First-principles data

| formula | symmetry | experiment | theory | remark | volume [Å³ per atom] |
|---|---|---|---|---|---|
| CaWO4 | I41/a | volume = 13.03 Å³/atom (diffraction) | r²SCAN | - | 13.1 |
| Ca$_2$NiO$_4$ | Fd$\bar{3}$m | - | PBEsol | - | 13.1 |
| IrNi$_6$Cu$_2$Ag$_3$ | Immm | - | PET-OMat-S (machine-learned potential) | - | 12.9 |
| GaS$_2$ | P$\bar{1}$ | - | PET-OMAD-S+D3(BJ) (machine-learned potential) | doubtful: it relaxed to a cell whose proportions differ from the given one's by over 8% | 20.0 |
| ScAu$_2$Si | Cmcm | - | PBEsol | - | 17.2 |
| BaHfAs2 | P63/mmc | - | PET-OMat-S (machine-learned potential) | - | 26.8 |
| YNiP$_2$ | I$\bar{4}$m2 | - | r2SCAN+rVV10 | - | 16.4 |
| YbLuO$_2$Cl$_2$ | P2/m | - | r2SCAN+D3(BJ) | - | 18.1 |
| BeMg$_2$Te$_2$Se | Cm | - | PBEsol | - | 27.1 |
| BaSr$_3$Se$_3$Te | Immm | - | PBEsol | - | 33.0 |
| Hf$_2$Pt$_2$GaBi | I$\bar{4}$2d | - | r2SCAN+D3(BJ)-ATM | - | 20.9 |
| Bi$_2$Sb$_2$SeTe$_5$ | P2/m | - | rev-vdW-DF2 | - | 32.8 |
| SrPb$_2$SnTe$_4$ | P4/mmm | - | HSE06 | - | 34.8 |
| MgCuP | F$\bar{4}$3m | - | PBEsol | - | 16.1 |
| Sr$_2$Cu$_2$CoO$_2$Se$_2$ | I4/mmm | volume = 16.72 Å³/atom (298 K, diffraction) | PBEsol | - | 16.0 |
| Mg4Cd4S4Te3Se | I4/mmm | - | r²SCAN | - | 22.8 |
| Ge$_4$Si | I4$_1$/amd | - | r²SCAN | - | 22.2 |
| Ti2Al | P63/mmc | - | r2SCAN+rVV10 | - | 16.4 |
| Ir$_7$Rh$_2$ | P$\bar{3}$1m | - | r²SCAN | - | 14.1 |
| Cu₂GeS₂Te₂Zn | Fmm2, no. 42 | - | r²SCAN | - | 22.6 |
| normal spinel magnesium orthostannate | - | - | PBEsol | - | 11.3 |
| La$_2$Cu$_6$P$_3$ | P$\bar{6}$2m | - | PBEsol | - | 15.9 |
| AgAl$_2$Cu$_2$ | P4/m | - | PET-MAD-S 1.6 (machine-learned potential) | - | 13.8 |
| Ta$_5$W$_2$ | R$\bar{3}$m | - | r²SCAN | - | 17.3 |
| monoclinic IrCoAg$_2$Te$_4$ | P2/m | - | PBEsol | - | 25.5 |
| Sn5Si6Ge | P1 | - | MACE-MPA-0 (machine-learned potential) | - | 23.4 |
| HfZrTaTe$_2$Se$_4$ | Cm | - | r2SCAN+rVV10 | - | 26.4 |
| Zn$_2$MnNbO$_6$ | P1 | - | PBEsol | - | 10.6 |
| Li2PbGeCl6 | R3 | - | PET-OMAD-S (machine-learned potential) | - | 23.5 |
| Al$_3$GaP$_2$As$_2$ | P$\bar{1}$ | - | r2SCAN+D4 | - | 22.0 |
| B2 PdAl | Pm$\bar{3}$m | - | r²SCAN | - | 14.2 |
| CsSnSe3 | P-1 | - | r²SCAN | - | 36.4 |